Formula, Symmetry, Method, Remark, Result, experimental value
RhTe₆Br₃, No. 167, r2SCAN+D4, -, cell volume per atom 31.3 Å³ per atom, -
ZnPtF₆, No. 148, HSE06, -, computed bandgap energy 4.37 eV, -
TiNF, Imma, HSE06, -, ion-clamped dielectric constant 4.92; frequency of the softest optical mode at the Brillouin-zone center -102 cm^-1; highest Γ-point phonon frequency including LO–TO splitting 876 cm^-1, -
Li₂PdH, No. 166, r2SCAN, -, "r2SCAN electron-phonon resistivity at 300 K in the lowest-resistivity direction 3.40 μΩ-cm; r2SCAN electrical resistivity anisotropy ratio (max/min) 15.33; ρph(77 K) from Ziman's formula with r2SCAN 0.73 μΩ-cm; temperature coefficient of resistivity (TCR) due to electron-phonon scattering at 300 K, calculated with r2SCAN 0.391 % per K; τ_Drude (300 K, r2SCAN) 39.9 fs; intraband plasma energy at the r2SCAN level 4.98 eV", -
MnSbSe₂I, No. 12, r2SCAN+rVV10, -, hole effective mass in the heaviest direction 21.67 m_0; energy separation between the highest and second-highest valence bands at the VBM k-point 0.24 eV; closest approach in energy of the next band to the lowest conduction band in the vicinity of the CBM 0.02 eV; closest approach in energy of the top valence band to the next lower band around the VBM 0.10 eV, -
K₂CdSn₄, No. 44, r2SCAN+rVV10, -, cell volume per atom 39.3 Å³ per atom, -
K₄ZnP₂, No. 166, r2SCAN, -, heat of formation -0.53 eV per atom, -
silver tetrachloroaurate, No. 15, HSE06+D3, -, heat of formation -0.45 eV per atom, -
RbZnP, No. 194, r2SCAN+rVV10 with independent particles and HSE06's gap, -, ion-clamped dielectric constant within the independent-particle approximation (IPA) 6.73; polarization anisotropy of the absorption onset 1.35 eV; theoretical maximum solar cell efficiency for a film 500 nm thick 27.2 %; linear absorption coefficient at a wavelength of 589 nm 2.04 per μm, -
ZnBeSe2, Cm, HSE06, -, net spin moment 0.00 μB/atom, -
rhombohedral LaCuO₃, -, r2SCAN, -, computed bandgap energy 0.45 eV, -
potassium lutetium sulfide, No. 166, r2SCAN, without LO-TO splitting, top zone-centre optical mode 286 cm^-1, "highest zone-centre phonon 287 cm⁻¹ (single crystal, 300 K, Raman)"
BaHf2O5, Cmmm, r2SCAN, -, heat of formation -3.61 eV per atom, -
Mg3BN3, P63/mmc, r2SCAN+rVV10, -, heat of formation -1.07 eV per atom, -
ScTaS₄, No. 13, r2SCAN+rVV10, -, static relative permittivity 38.5, -
Sc₂ZrS₄, No. 65, r2SCAN, -, heat of formation -2.07 eV per atom, -
Pt₄SiH₂, No. 123, r2SCAN, -, net spin moment 0.00 μB/atom, -
RbWO3F, Cm, r2SCAN, -, computed bandgap energy 1.94 eV, -
Sr₂RhIr₃, No. 166, PBEsol, -, net spin moment 0.00 μB/atom, -
CuTeSCl, No. 14, HSE06, -, computed Eg (direct) 2.13 eV, -
SrCa8P, P-3m1, r2SCAN, -, net spin moment 0.12 μB/atom, -
shandite-type Ni₃Pb₂Se₂, No. 166, r2SCAN, -, cell volume per atom 18.9 Å³ per atom, volume 18.59 Å³/atom (diffraction)
LiBa(CO₃)F, No. 174, r2SCAN, -, net spin moment 0.00 μB/atom, -
Ac₂BiPo, No. 123, PBEsol with the coupling to phonons, -, electronic heat capacity coefficient γel 5.07 mJ/(mol K²), -
KPt₂N, No. 123, r2SCAN, -, crystallographic density Dx 8.55 g/cm³; atomization energy per atom 4.16 eV per atom; DOS at EF 0.61 per eV per atom, -
CoF2, P42/mnm, r2SCAN+U, -, maximum atomic magnetic moment μ_max 2.64 μ_B; saturation magnetization 0.00 T; energy advantage of parallel spin alignment over the best alternative arrangement -12 meV per magnetic atom, "ordered moment 2.57 μB (rutile, powder, for Co, neutron diffraction)"
CaHg₂, No. 191, r2SCAN, -, width of the transparency window above the lowest plasmon 0.00 eV; hyperbolic bandwidth 0.09 eV; chroma C* 12; CIELAB L* 83; a* 8; color coordinate b* 9, -
1T-titanium ditelluride, -, r2SCAN, -, crystallographic density Dx 5.82 g/cm³; ΔE vs. competing phases -36 meV atom⁻¹; atomization energy per atom 3.90 eV per atom; DOS at EF 0.39 per eV per atom, "density 6.24 g/cm³, cohesive energy 3.84 eV per atom (heats of formation)"
KIO3, R3c, "r2SCAN, for one domain at 0 K", -, abs(d33) 73.3 pC/N, -
GST-225, No. 8, r2SCAN+D4, -, ΔE vs. competing phases 10 meV atom⁻¹, -
Nb₄CuGe₃, No. 140, r2SCAN, -, crystallographic density Dx 8.53 g/cm³; ΔE vs. competing phases 33 meV atom⁻¹; atomization energy per atom 5.59 eV per atom; DOS at EF 0.42 per eV per atom, -
Ca₃PbSe₄, No. 139, r2SCAN+rVV10, -, electron DOS mass 0.46 m_0; lightest principal electron mass 0.15 m_0; heaviest principal electron mass 1.39 m_0; energy separation to the next conduction band at the CBM 0.32 eV; density of states effective mass of holes mdh 0.98 m_0; effective hole mass mh* along the direction of smallest mass 0.14 m_0, -